Calculations on marcasite lithium superoxide [Pnnm] with DFT-r2SCAN yield a volume of 9 Å³/atom. In experiments on it, the volume is 9.61 Å³/atom (diffraction).

Calculations on FePO4 [I-4] with r2SCAN+U yield a volume of 17 Å³/atom. In the lab, FePO4 (P3121) shows a volume of 13.73 Å³/atom (diffraction).

Calculations on KV(SO4)2 [R-3] with r2SCAN+U yield a volume of 13 Å³/atom.

With r2SCAN+U, we obtain for RbZrVF7 [Cmcm] a volume of 15 Å³/atom.

Calculations on TlAu4I5 [P-421m] with r2SCAN+rVV10 yield a volume of 33 Å³/atom.

With DFT-r2SCAN, we obtain for Li2NiFeO4 [P-1] a volume of 9 Å³/atom.

With r2SCAN+rVV10, we obtain for Hg4MnSe5 [R3m] a volume of 28 Å³/atom.

With r2SCANh, we obtain for MgZnGe2P4 [I-4] a volume of 21 Å³/atom.